{"formula": "delta′-Al₃Li", "sg": "Pm3̄m, No. 221", "xc": "HSEsol", "isotropic shear modulus [GPa]": 48.4, "orientation-averaged Young's modulus [GPa]": 118, "Poisson's ratio (polycrystalline average)": 0.217, "C11 [GPa]": 151, "C12 [GPa]": 28.6, "C13 [GPa]": 28.6}
{"formula": "Li2O", "sg": "Fm-3m", "xc": "RPBE", "isotropic shear modulus [GPa]": 62.2, "orientation-averaged Young's modulus [GPa]": 145, "Poisson's ratio (polycrystalline average)": 0.167, "C11 [GPa]": 190, "C12 [GPa]": 14.2, "C13 [GPa]": 14.2, "lab value": "Young's modulus 140 GPa (ceramic), C11 202 GPa (300 K, inelastic neutron scattering), C12 21.5 GPa (300 K, inelastic neutron scattering)"}